Al2In2PAs2Sb (Pmm2) by DFT (PBE) => volume per atom 27.1 Å^3/atom
monoclinic calcium holmium vanadium oxide CaHoV2O6 (Pc, monoclinic) by PBE+U => volume per atom 11.4 Å^3/atom
hexagonal intermetallic Cr3Co3Ir2 (P-6m2, hexagonal), +0.8% biaxial strain in the (0001) plane by DFT (r2SCAN) => volume per atom 11.7 Å^3/atom
CuNiRh2F12 (P-1) by DFT (PBE) => volume per atom 12.6 Å^3/atom
cubic intermetallic LaIn3 (Pm-3m, cubic) by vdW-DF-cx => volume per atom 26.5 Å^3/atom
marcasite-type ruthenium diantimonide by r2SCAN+rVV10 => volume per atom 21.3 Å^3/atom [measured: volume = 21.05 Å³/atom (diffraction)]
Ca3PCl3 (Pm-3m) by DFT (PBE) => volume per atom 26.8 Å^3/atom [measured: volume = 26.22 Å³/atom (diffraction)]
Na2BiSbO6 (R3), -1% biaxial strain in the (0001) plane by SCAN (remark: doubtful: the cell isn't fully relaxed) => volume per atom 13.3 Å^3/atom
CuAu-type In0.5Ga0.5P by DFT (PBEsol) => volume per atom 22.6 Å^3/atom
trigonal ordered In0.75Ga0.25Se (P3m1, trigonal) by MACE-MPA-0+D3(BJ) (machine-learned potential) => volume per atom 28.8 Å^3/atom
monoclinic tantalum selenide Ta2Se5 (P2/m, monoclinic) by DFT (PBE) => volume per atom 28.8 Å^3/atom
In6PAs5 (P3m1), +1.2% biaxial strain in the (0001) plane by r2SCAN+D3(BJ)-ATM => volume per atom 28.2 Å^3/atom
hexagonal SbS (P63/mmc, hexagonal) by DFT (PBEsol) => volume per atom 21.7 Å^3/atom
tetragonal ordered HgSe0.5Te0.5 (P-4m2, tetragonal), -3% uniaxial strain along [001] by revTPSS => volume per atom 32.6 Å^3/atom
ZrTiO4 (Cmmm), -0.8% biaxial strain in the (100) plane by DFT (PBEsol) => volume per atom 11.4 Å^3/atom
orthorhombic intermetallic TiTaNb2Co4 (Amm2, orthorhombic), +0.8% uniaxial strain along [001] by DFT (PBEsol) => volume per atom 13.4 Å^3/atom
Cs3RbF4 (Cmmm), -1.5% uniaxial strain along [100] by PET-MAD-S 1.6 (machine-learned potential) => volume per atom 25.9 Å^3/atom
fcc nickel, -1.5% uniaxial strain along [110] by DFT (PBEsol) => volume per atom 10.3 Å^3/atom [measured: unstrained Ni (Fm-3m): volume = 10.94 Å³/atom (diffraction)]
TaNbN2 (P4/mmm) by MACE-MPA-0 (machine-learned potential) => volume per atom 11.0 Å^3/atom
hexagonal bismuth monophosphide (P63mc, hexagonal) by MACE-MPA-0 (machine-learned potential) => volume per atom 31.3 Å^3/atom
NbMo3Se8 (P-6m2) by rev-vdW-DF2 => volume per atom 20.8 Å^3/atom
hexagonal hafnium monocarbide (P63/mmc, hexagonal) by DFT (PBE) => volume per atom 13.3 Å^3/atom
hexagonal ordered W0.5Mo0.5S2 (P-6m2, hexagonal) by PBE+D3(BJ) => volume per atom 17.3 Å^3/atom
tetragonal intermetallic AuIn (P4/mmm, tetragonal) by DFT (PBEsol) => volume per atom 20.0 Å^3/atom
triclinic sodium lithium nickel oxide Na11Li3Ni2O9 (P1, triclinic) by PBE+U => volume per atom 13.3 Å^3/atom
monoclinic beryllium gadolinium oxide Be2Gd2O5 (C2/c, monoclinic) by PBE+U => volume per atom 10.8 Å^3/atom
NaLaTi2O6 (P4/mmm) by DFT (PBE) => volume per atom 11.9 Å^3/atom
rhombohedral ordered Si0.5Ge0.25Sn0.25 (R3m, rhombohedral) by DFT-LDA => volume per atom 23.4 Å^3/atom
damiaoite (PtIn2) by MACE-MPA-0 (machine-learned potential) => volume per atom 22.7 Å^3/atom [measured: volume = 21.37 Å³/atom (diffraction)]
ZrO2 (Pca21) by CHGNet 0.3.0 (machine-learned potential) => volume per atom 11.8 Å^3/atom [measured: volume = 11.28 Å³/atom (diffraction)]
alpha-tungstic oxide (P4/nmm, tetragonal), +0.75% biaxial strain in the (001) plane by PET-OMat-S (machine-learned potential) (remark: doubtful) => volume per atom 14.5 Å^3/atom [measured: unstrained WO3 (P4/nmm): volume = 13.83 Å³/atom (diffraction)]
orthorhombic titanium vanadium silicide TiVSi2 (Pmm2, orthorhombic), +2.4% biaxial strain in the (010) plane by DFT (r2SCAN) => volume per atom 14.0 Å^3/atom